formula & space group & system & functional & result & measured \\
\hline
orthorhombic TlCs$_{3}$Br$_{4}$ & Pmm2, #25 & - & r²SCAN+rVV10 & density 5.23 g/cm³; energy above competing phases 11 meV/atom; cohesive energy 3.10 eV/atom & - \\
hexagonal bismuth(III) chloride & P6$_{3}$/m, #176 & without spin polarization & r²SCAN+rVV10 & energy of formation -1.2 eV/atom & BiCl3 (phase not stated): formation enthalpy -379 kJ/mol (298 K) \\
ThFeP2 & P4/nmm & - & r2SCAN & density 8.03 g/cm³; energy above competing phases 138 meV/atom; cohesive energy 5.31 eV/atom; states at Fermi level 0.68 per eV per atom & - \\
monoclinic AgLiF$_{4}$ & C2/m, #12 & - & HSE06, on the structure from r²SCAN, of the electrons alone, at long wavelengths & birefringence in HSE06 0.377; refractive index in HSE06 1.648 & - \\
MoZn9 & R-3m & - & a learned potential, at 300 K with vibrations, on a structure that the potential relaxed and DFT didn't & volume at 300 K with vibrations by a learned potential 14.72 Å³ per atom & - \\
rhombohedral VMnTe$_{2}$ & R$\bar{3}$m, #166 & - & r²SCAN+rVV10, averaged at 300 K & mean hole mass 1.07 mₑ & - \\
antiperovskite CuFe$_{3}$N & - & - & r2SCAN & lead of parallel spins over the best other order 21 meV per magnetic atom & - \\
Nb3Be2B2 & Immm & - & r2SCAN & energy of formation -0.6 eV/atom & - \\
Cs2OsWO8 & I-42m & gap: HSE06, wavelength: 589, thickness: 500 & r²SCAN with independent particles and HSE06's gap & electronic permittivity by independent particles 3.56 & - \\
monoclinic MoV$_{2}$O$_{8}$ & Cm, #8 & - & r2SCAN & volume 13 Å³/atom & MoV2O8 (Cmm2): volume 13.18 Å³/atom (diffraction) \\
tetragonal CdMg$_{5}$As & P4/mmm, #123 & - & r²SCAN+rVV10 & density 3.38 g/cm³; energy above competing phases 139 meV/atom; cohesive energy 2.10 eV/atom; states at Fermi level 0.36 per eV per atom & - \\
trigonal Ag$_{2}$ICl & P3m1, #156 & - & r²SCAN+rVV10 & energy of formation -0.4 eV/atom & - \\
monoclinic Ge$_{2}$OHBr & Cm, #8 & - & HSE06 & calculated band gap 1.0 eV & - \\
tetragonal BNT & I4mm, #107 & - & r2SCAN & net moment 0.0 μB/atom & - \\
cubic perovskite CsCdF3 & Pm-3m & - & r2SCAN & net moment 0.0 μB/atom & - \\
tetragonal NbKN$_{2}$ & I$\bar{4}$2d, #122 & - & r2SCAN & electronic permittivity by r2SCAN 5.87 & - \\
ZnGa2SiAs4 & P-42m & - & r²SCAN+rVV10 & volume 22 Å³/atom & - \\
tetragonal InNaCl$_{2}$ & P4/mmm, #123 & - & HSE06 & calculated band gap 1.6 eV & - \\
hexagonal LiSrCO$_{3}$F & P$\bar{6}$, #174 & - & r2SCAN & electronic permittivity 2.51; lowest optical vibration at Γ 114 cm⁻¹; highest vibration at Γ, with the longitudinal shift 1567 cm⁻¹; mean frequency of the polar vibrations 136 cm⁻¹ & - \\
tetragonal HgSrS$_{2}$ & I4$_{1}$/amd, #141 & - & r2SCAN & volume 25 Å³/atom & - \\
monoclinic Na$_{3}$BP$_{2}$ & P2$_{1}$/c, #14 & - & r2SCAN & net moment 0.0 μB/atom & - \\
hexagonal Al$_{6}$Rh$_{4}$La & P$\bar{6}$m2, #187 & - & r2SCAN & net moment 0.0 μB/atom & - \\
LiCaCd & Imm2 & wavelength: 633, thickness: 10 & PBEsol & least plasma energy over polarisations 3.70 eV; ratio of the second-greatest to the greatest of the three principal plasma energies 0.95; reflectance at 633 nm 80 %; plasmonic quality −ε1/ε2 at 633 nm 2.10; lightness L* 90; redness a* -1 & - \\
tetragonal CaGeN & P4/nmm, #129 & - & r²SCAN+rVV10 & width of the clear window above the lowest plasmon 0.00 eV; width of the hyperbolic range of photon energy 2.04 eV; chroma C* 20; lightness L* 81; redness a* -3; yellowness b* 20 & - \\
orthorhombic RhYSe$_{3}$ & Cmcm, #63 & - & r2SCAN & volume 21 Å³/atom & - \\
monoclinic lanthanum oxysulphate & C2/c, #15 & - & r2SCAN & volume 14 Å³/atom & - \\
monoclinic RaAsS$_{3}$ & C2/m, #12 & - & HSE06 & calculated least direct gap 2.63 eV; calculated band gap with spin-orbit coupling 2.62 eV & - \\
trigonal disodium sulfite & P$\bar{3}$, #147 & - & r2SCAN & density 2.69 g/cm³; energy above competing phases 69 meV/atom; cohesive energy 4.08 eV/atom & density 2.633 g/cm³ (given as specific gravity), cohesive energy 2364 kJ/mol (enthalpy of atomisation at 298.15 K) \\
rhombohedral Bi$_{2}$PbTe$_{2}$Se$_{2}$ & R$\bar{3}$m, #166 & - & derived from perturbation theory for the dielectric response (r²SCAN) & largest principal refractive index 4.54; mean Born charge of Pb 4.78 e & - \\
orthorhombic titanium monoaluminide & Cmcm, #63 & - & anisotropic Eliashberg theory in PBEsol & superconducting temperature by anisotropic Eliashberg theory 2.5 K & - \\
HgBrF & P-3m1 & - & G0W0@r²SCAN & least direct gap by G0W0 from r2SCAN 4.06 eV; excess of the least direct gap over the band gap by G0W0 from r2SCAN 0.04 eV & - \\
orthorhombic AlNaSeS & Pna2$_{1}$, #33 & - & r2SCAN & energy of formation -1.3 eV/atom & - \\